Computed values

When ordered Ga1.5Al1.5NAs2 (P3m1) is calculated with GGA-PBEsol, the density is 4.626 g/cm³, the mean distance to the nearest neighbour is 2.190 Å, the lattice constant a is 3.721 Å, the lattice constant c is 18.50 Å and the mean distance from the Ga site to its first shell of neighbours is 2.259 Å.
We ran GGA-PBE on ZnSiO3 (Pnma) and found that its bulk modulus is 239 GPa. Experiment gives ZnSiO3 (ilmenite) a bulk modulus of 216 GPa (K' assumed 4, static compression XRD).
We ran vdW-DF-C09 on FeCoB2 (Pmc21) (-2.4% biaxial strain in the (001) plane) and found that its net moment is 0.28 μB/atom.
When Ba2SrTi3O9 (Pmm2) ([001] axis strained uniaxially by -3.6%) is calculated with GGA-PBE, the lattice constant a is 4.008 Å, the lattice constant b is 12.02 Å, the lattice constant c is 3.998 Å, the density is 5.603 g/cm³, the mean distance to the nearest neighbour is 2.099 Å and the shortest distance from Sr to its first shell of neighbours is 2.701 Å.
We ran GGA-PBEsol on ordered Sc0.5Al0.25Ga0.25N (P3m1) ([1-100] axis strained uniaxially by -1.2%) and found that its mean transverse strain is 0.444 %.
We ran HSE06@PBE on ordered GeS0.5Se0.25Te0.25 (Pm) (under biaxial strain of +2% in the (001) plane) and found that its calculated smallest direct gap is 1.243 eV.
When PdFe (P-6m2) is calculated with GGA-PBEsol, the density is 10.15 g/cm³, the mean distance to the nearest neighbour is 2.637 Å, the lattice constant a is 2.679 Å, the lattice constant c is 4.271 Å and the mean distance from the Pd site to its 12 nearest neighbours is 2.658 Å.
We ran GGA-PBEsol on B2 TaMo ([001]–[110] shear strain: +3.6%) and found that its lowest optical phonon at the zone centre (negative if imaginary) is 225.3 cm⁻¹.
When TiNbAlC (P-6m2) is calculated with PET-MAD-S 1.6 (machine-learned potential), the shear modulus (Hill average) is 120.7 GPa, the Young's modulus (Hill average) is 287.6 GPa, the elastic constant C11 is 313.9 GPa, the elastic constant C12 is 66.23 GPa, the elastic constant C13 is 94.58 GPa and the elastic constant C33 is 260.0 GPa.
When Pt6Ge2Si (P-62m) ([1-100] axis strained uniaxially by -1%) is calculated with SevenNet-0 (machine-learned potential), the volume is 15.9 Å³/atom.
When ordered Cd0.5Zn0.5Al2O4 (F-43m) is calculated with GGA-PBE, the mean electron mass is 0.33 m_e.
When ordered BiTa0.5Nb0.5O4 (Pm) ([100] axis strained uniaxially by -3%) is calculated with GGA-PBEsol, the calculated smallest direct gap is 2.446 eV.
When CdPbSe2 (P-6m2) is calculated with HSE, the calculated band gap is 0.00 eV.
When rock-salt BaS (Fm-3m) (at 2 GPa) is calculated with GGA-PBE, the volume is 32.6 Å³/atom. As measured, BaS (Fm-3m) at ambient pressure has a volume of 32.58 Å³/atom (diffraction).
When MnO (I-4m2) (under biaxial strain of +0.75% in the (001) plane) is calculated with DFT-LDA (remark: doubtful: the average over energy may be far from the value at the Fermi level itself, and can even change the other way), the density of states within about 0.4 eV of the Fermi level is 0.103 states/eV per atom.
We ran MACE-MPA-0 (machine-learned potential) on B2 CoFe (Pm-3m) and found that its volume is 11.7 Å³/atom. In experiments on it, the volume is 11.66 Å³/atom (diffraction).
When Ga2BAs3 (Imm2) (-1% biaxial strain in the (010) plane) is calculated with GGA-PBE, the lowest optical phonon at the zone centre (negative if imaginary) is 74.18 cm⁻¹.
We ran DFT-LDA on PtAs2 (C2/c) and found that its lowest optical phonon at the zone centre (negative if imaginary) is 61.58 cm⁻¹.
When stishovite (SiO2) is calculated with WC, the calculated smallest direct gap is 5.744 eV. Experiment gives SiO2 (P42/mnm) an optical gap of 8.75 eV (single crystal, 290 K, optical absorption threshold).
When Th3Ge2 (P4/mbm) is calculated with GGA-PBEsol, the energy of formation is -0.73 eV/atom.
We ran GGA-PBEsol on BaVS3 (P6_3/mmc) and found that its density of states within about 0.2 eV of the Fermi level is 0.720 states/eV per atom, its spin polarisation near the Fermi level is 81.65 % and its largest spin moment on one atom is 0.700 μB.
When MnO2 (P4_2nm) (under biaxial strain of +3% in the (001) plane) is calculated with GGA-PBE, the net moment is 0.00 μB/atom.
When GaB2N2Sb (Cm) (in the AlB2N2Sb lattice) is calculated with rVV10 (remark: doubtful), the density of states within about 0.2 eV of the Fermi level is 0.165 states/eV per atom.
We ran GGA-PBE on PdCoSi2 (P21/m) (remark: doubtful: the k-mesh, or the interpolation on it, may be too coarse) and found that its density of states within about 0.2 eV of the Fermi level is 0.317 states/eV per atom.